When orthorhombic BaCa2(CO3)2F2 (Cmcm) is calculated with HSE, the theoretical direct band gap is 6.83 eV.

We ran HSE on monoclinic LaTa(PO4)2(SO4) (Cc) and found that its theoretical direct band gap is 4.80 eV, its bandgap calculated with spin–orbit coupling (SOC) is 4.76 eV, its ρ_calc is 3.74 g/cm³ and its E_compound − E_competing phases is 59 meV/atom.

Experimentally, CaAl2S4 (Fddd) has a band gap of 4.83 eV (single crystal, 13 K, optical absorption). When orthorhombic CaAl2S4 (Fddd) is calculated with HSE, the theoretical direct band gap is 4.73 eV, the ρ_calc is 2.41 g/cm³ and the E_compound − E_competing phases is -45 meV/atom.

When antiperovskite Ca3PbO is calculated with r²SCAN, the theoretical direct band gap is 0.19 eV.

When monoclinic Zn4Ti5GeO16 (Cm) is calculated with r2SCANh, the theoretical direct band gap is 3.48 eV, the bandgap calculated with spin–orbit coupling (SOC) is 3.40 eV, the ρ_calc is 4.94 g/cm³ and the E_compound − E_competing phases is 59 meV/atom.

We ran HSE on TiP4O12 (Pbcn) and found that its theoretical direct band gap is 4.63 eV.

When Mg9Si5 (P63/m) is calculated with r2SCANh, the theoretical direct band gap is 0.64 eV, the ρ_calc is 2.20 g/cm³ and the E_compound − E_competing phases is 72 meV/atom.

In experiments on SrP2 (P21/c), the smallest direct gap is 1.5 eV (UV-vis spectroscopy) and the band gap is 1.3 eV (UV-vis spectroscopy). We ran HSE on monoclinic SrP2 (P21/c) and found that its theoretical direct band gap is 1.70 eV and its bandgap calculated with spin–orbit coupling (SOC) is 1.44 eV.

When monoclinic Sr2Zr3O8 (C2/m) is calculated with HSE, the theoretical direct band gap is 5.70 eV.

We ran HSE on Ag2HgGeS4 (Pc) and found that its theoretical direct band gap is 1.54 eV.

When orthorhombic Sm2Se2S (Pnma) is calculated with HSE (remark: 4f levels left out), the theoretical direct band gap is 1.07 eV and the bandgap calculated with spin–orbit coupling (SOC) is 0.96 eV.

We ran r²SCAN on rhombohedral Sr3Ga2O6 (R3c) and found that its theoretical direct band gap is 3.68 eV.

When rhombohedral ErBi3O6 (R-3) is calculated with HSE (remark: 4f levels left out), the theoretical direct band gap is 3.71 eV and the bandgap calculated with spin–orbit coupling (SOC) is 3.46 eV.

Experiment gives Zn2SnO4 (spinel, Fd-3m) a density of 6.393 g/cm³ (X-ray density). When inverse spinel Zn2SnO4 (Imma) is calculated with r2SCANh, the theoretical direct band gap is 2.57 eV, the ρ_calc is 6.47 g/cm³ and the E_compound − E_competing phases is 19 meV/atom.

When InNbO4 (P2/c) is calculated with HSE, the theoretical direct band gap is 4.95 eV.

When pyrite-type MgSe2 (Pa-3) is calculated with HSE, the theoretical direct band gap is 2.92 eV, the bandgap calculated with spin–orbit coupling (SOC) is 2.65 eV, the ρ_calc is 4.49 g/cm³ and the E_compound − E_competing phases is -15 meV/atom.

When rhombohedral CaVO2 (R-3m) is calculated with HSE, the theoretical direct band gap is 3.37 eV, the ρ_calc is 4.42 g/cm³ and the E_compound − E_competing phases is 12 meV/atom.

We ran HSE on CuGa5Se8 (P-42m) and found that its theoretical direct band gap is 1.62 eV.

Measurements on SnGe7 (alloy, Fd-3m) find a band gap of 0.46 eV (film, 295 K, photoluminescence peak). We ran HSE on SnGe7 (P-43m) and found that its theoretical direct band gap is 0.13 eV.

When orthorhombic Al2SnO5 (Cmcm) is calculated with HSE, the theoretical direct band gap is 5.22 eV and the bandgap calculated with spin–orbit coupling (SOC) is 5.10 eV.

We ran HSE on Ra3V4O13 (C2/c) and found that its theoretical direct band gap is 4.59 eV.

When BeS (F-43m) is measured, the density is 2.36 g/cm³ (cubic, 298 K). We ran HSE on B3 BeS and found that its theoretical direct band gap is 6.81 eV, its ρ_calc is 2.38 g/cm³ and its E_compound − E_competing phases is -1197 meV/atom.

When SrZrO3 (P63/mmc) is calculated with HSE, the theoretical direct band gap is 4.89 eV and the bandgap calculated with spin–orbit coupling (SOC) is 4.89 eV.

In experiments on BaWO4 (I41/a), the density is 6.35 g/cm³ (tetragonal). When tetragonal BaWO4 is calculated with HSE06+D3, the theoretical direct band gap is 6.48 eV, the bandgap calculated with spin–orbit coupling (SOC) is 6.36 eV, the ρ_calc is 6.51 g/cm³ and the E_compound − E_competing phases is -71 meV/atom.

We ran HSE on orthorhombic Ca2BiVO6 (Cmc21) and found that its theoretical direct band gap is 4.21 eV.

We ran HSE on rhombohedral SmBN2 (R-3c) (remark: 4f levels left out) and found that its theoretical direct band gap is 3.35 eV.

When monoclinic GaSiO3 (C2/c) is calculated with HSE, the theoretical direct band gap is 4.27 eV.

We ran r²SCAN on ZnSe2 (P-421m) and found that its theoretical direct band gap is 1.84 eV.

When Nb2MoO8 (P1) is calculated with HSE, the theoretical direct band gap is 3.98 eV, the ρ_calc is 4.43 g/cm³ and the E_compound − E_competing phases is 10 meV/atom.

We ran HSE on orthorhombic MgFeGaO4 (Imma) and found that its theoretical direct band gap is 3.64 eV.

When tetragonal AgCd2AlS4 (I-42m) is calculated with r2SCAN+rVV10, the theoretical direct band gap is 1.83 eV.

As measured, CsDyCdSe3 (Cmcm) has a band gap of 2.51 eV (single crystal, (001) face). When orthorhombic CsDyCdSe3 (Cmcm) is calculated with HSE (remark: 4f levels left out), the theoretical direct band gap is 3.07 eV and the bandgap calculated with spin–orbit coupling (SOC) is 2.95 eV.